DFT results

DFT-PBEsol gives GaAl4Sb5 [Imm2] (+2% uniaxial strain along [010], other dimensions held) (remark: doubtful) an effective mass of electrons of 0.16 m₀.
DFT-r2SCAN predicts that cubic Laves phase ZrV2 (-2.4% equibiaxial strain in (001)) has a mean atomic volume of 16.4 A^3/atom. In the lab, unstrained ZrV2 (Fd-3m) shows a volume of 17.23 Å³/atom (diffraction).
DFT-PBE gives CoNi3Cu2Sn6 [P-3m1] a DOS within ~0.4 eV of E_F of 0.574 states/eV per atom.
DFT (LDA) gives Y2Sc2InN5 [R3m] a directionally averaged hole effective mass (harmonic mean) of 0.417 m₀.
SevenNet-l3i5 (machine-learned potential) predicts that HfV2W3 [Cmmm] has a bulk elastic modulus of 227 GPa.
r2SCAN+D3(BJ)-ATM predicts that K2S3 [Cmc21, no. 36] ((001) in-plane biaxial strain of +3%, no out-of-plane cell relaxation) has a ΔE vs. the undeformed cell of 7.390 meV atom⁻¹ and a mean biaxial stress (tension positive) of 1.373 GPa.
DFT-PBE gives TiYO3 [P3m1] a net magnetization of 0.20 μB per atom. Experimentally, TiYO3 (phase not stated) has a saturation moment per atom of 0.168 μB (single crystal, 4.2 K).
GFN1-xTB (tight binding) predicts that SnGeSi12 [R3m] has a mean atomic volume of 22.7 A^3/atom.
PET-OMat-S+D3(BJ) (machine-learned potential) gives Cd2ZnCl6 [C2/m] a bulk elastic modulus of 22 GPa.
PET-OMat-S (machine-learned potential) gives Sc3In2N5 [I4/mmm, no. 139] a formation enthalpy of -1.05 eV per atom.
DFT-PBEsol gives Li2InGa [P63/mmc] (at 2 GPa) a mean atomic volume of 18.5 A^3/atom.
PBE+D3(BJ) gives SiGeN2F2 [Cmmm, no. 65] a lattice parameter along the a axis of 5.856 Å, a unit-cell parameter b of 7.399 Å, a unit cell dimension c of 2.834 Å, a volumetric mass density of 4.510 g/cm^3 and a mean NN distance of 1.875 Å.